DFT results

| compound | symmetry | system | method | remark | atomic volume [Å3/atom] | expt. |
|---|---|---|---|---|---|---|
| Cs₂Hg₃Zr₂S₈ (cesium mercury zirconium sulfide) | #2 | - | GGA-PBEsol | - | 28.5 | - |
| Hf2 S1 Se2 Te1 | #156 | uniaxial strain ε = +1.5% along [112̄0] | HSE06+D3(BJ) | - | 24.4 | - |
| intermetallic TaRhRuCu | #216 | - | OFR2 | - | 14.1 | - |
| Zr2Pt2Se7Te | P3m1 | +0.5% uniaxial strain along [1-100] | HSE06+D3(BJ) | - | 22.2 | - |
| intermetallic La₂PtAu | #160 | - | LDA+SOC | - | 26.8 | - |
| hexagonal diamond Si | P63/mmc | - | rMS-RPBEl | - | 20.4 | Si (Fd-3m): volume = 20.02 Å³/atom (diffraction) |
| Br2 H4 O2 Sr1 | #12 | - | HSEsol | - | 20.8 | - |
| intermetallic HfPd₂Al | #123 | - | GGA-PBEsol | - | 15.6 | - |
| intermetallic PtIr₂Cu | #123 | - | PET-OMat-S (machine-learned potential) | - | 14.2 | - |
| Br1 I5 K1 Na2 Y1 | #1 | - | r2SCAN+D3(BJ)-ATM | - | 39.8 | - |
| Cd4Te3O | P-43m | - | GGA-PBEsol | - | 28.6 | - |
| Ba2 Cl2 Si1 Sr1 | #71 | - | GGA-PBEsol | doubtful: it relaxed to a cell whose proportions differ from the given one's by over 8% | 32.6 | - |
| ordered CaS₀.₅Se₀.₅ | #166 | under biaxial strain of +0.75% in the (0001) plane | r²SCAN | - | 24.9 | - |
| Mg₃Si₂ (magnesium silicide) | #127 | - | LDA | - | 18.3 | - |
| Al1 Ga2 In1 Se3 Te1 | #8 | - | HSE06+D3(BJ) | - | 26.2 | - |
| SiGe | P63mc | -0.5% biaxial strain in the (10-10) plane | LDA | - | 20.4 | - |
| Nb1 O6 Sb1 Sr1 | #149 | - | PET-OMat-S+D3(BJ) (machine-learned potential) | - | 14.7 | - |
| intermetallic EuSn₂ | #164 | - | PET-OMat-S (machine-learned potential) | - | 31.4 | - |
| orthorhombic platinum monogermanide | - | under biaxial strain of +0.75% in the (100) plane | GGA-PBEsol | - | 16.3 | unstrained PtGe (Pnma): volume = 16.14 Å³/atom (diffraction) |
| Be1 S4 Te1 Zn4 | #160 | - | GGA-PBEsol | - | 19.8 | - |
| intermetallic Nb₂Al | #140 | - | LDA | - | 16.7 | - |
| intermetallic Mo₂RhAl₉ | #149 | - | HSE06 | - | 14.9 | - |
| InGa₂P₃ (indium gallium phosphide) | #119 | - | MS1 | - | 22.2 | - |
| HfSnPtSe₆ (hafnium tin platinum selenide) | #8 | - | HSE06+D3(BJ) | - | 22.7 | - |